DFT results

When CaMgGe [P4/nmm] is calculated with GGA-PBEsol, the calculated band gap is 0.00 eV. When Mn5SbTe2 [I4/mmm] is calculated with rVV10, the energy of formation is 0.06 eV/atom. We ran GGA-PBEsol on CsGaSe$_2$ [C2/c] and found that its highest zone-centre vibration of the computed cell is 283.0 cm⁻¹. We ran SevenNet-l3i5 (machine-learned potential) on TlAlPAs [R3m] and found that its energy of formation is -0.15 eV/atom. We ran DSH on SnZrF$_6$ [Fm$\bar{3}$m] and found that its calculated smallest direct gap is 8.090 eV. We ran optB88-vdW on AlPGeS [P3m1] and found that its volume is 22.4 Å³/atom. When Mg$_3$TaPd$_4$ [P4/mmm] (lattice parameters set to Mg$_3$HfPd$_4$ values) is calculated with r²SCAN, the mean distance to the nearest neighbour is 2.772 Å and the mean distance from the Ta site to its 14 nearest neighbours is 2.984 Å. We ran EAM (force field) on WPd$_2$Ag [P4/mmm] (remark: without LO-TO splitting) and found that its top optical phonon is 187 cm-1. When anatase hafnium oxide [I4$_1$/amd] (+2% [001] uniaxial strain) is calculated with BEEF-vdW, the volume is 14.3 Å³/atom. In experiments on unstrained HfO2 (P21/c), the volume is 11.53 Å³/atom (diffraction). We ran LDA on Ba2GaAl [R3m] (+3% biaxial strain in the (0001) plane) (remark: doubtful) and found that its mean Fermi velocity is 2.313 10⁵ m/s. When FrLi$_3$S$_2$ [P$\bar{3}$m1] (+1% (10$\bar{1}$0) biaxial strain) is calculated with r²SCAN, the calculated smallest direct gap is 3.140 eV. We ran r²SCAN on MgTiPtCu [F$\bar{4}$3m] (lattice parameters set to MgTiPtPd values) and found that its density of states within about 0.2 eV of the Fermi level is 0.764 states/eV per atom, its mean Fermi velocity is 3.361 10⁵ m/s, its Drude plasma energy (mean over directions) is 4.019 eV and its resistivity times mean free path, ρλ (mean over directions) is 11.10 10⁻¹⁶ Ω m². We ran DD-PBE0+SOC on ordered Hf$_{0.5}$Ti$_{0.5}$O$_2$ [I4$_1$md] (+2.4% [001] uniaxial strain) and found that its calculated band gap is 4.01 eV. As measured, Hf0.5Ti0.5O2 (orthorhombic, Pbcn) has an optical gap of 3.42 eV (film, annealed, indirect allowed transition, XPS Hf:Ti 0.38:0.62, optical absorption). We ran TASK on SrIn$_2$SnO$_6$ [R3] and found that its mean electron mass is 0.29 m_e. When HfScCu [P4/mmm] is calculated with GGA-PBEsol, the shear modulus (Hill average) is 35.69 GPa, the Young's modulus (Hill average) is 95.62 GPa, the elastic constant C11 is 146.5 GPa, the elastic constant C12 is 64.46 GPa, the elastic constant C13 is 86.81 GPa and the elastic constant C33 is 125.8 GPa. We ran PBEsol on HSE06 bands+SOC on AlB$_3$N$_4$ [P$\bar{4}$m2] and found that its electron mobility at 300 K (mean over directions) is 401.9 cm²/(V s), its electron mobility at 300 K (in the basal plane) is 318.1 cm²/(V s), its electron mobility at 300 K (along c) is 569.4 cm²/(V s), its electron mobility at 300 K (in the strained plane, on average) is 318.1 cm²/(V s), its electron mobility at 300 K (normal to the strained plane) is 569.4 cm²/(V s) and its hole mobility at 300 K (mean over directions) is 58.94 cm²/(V s).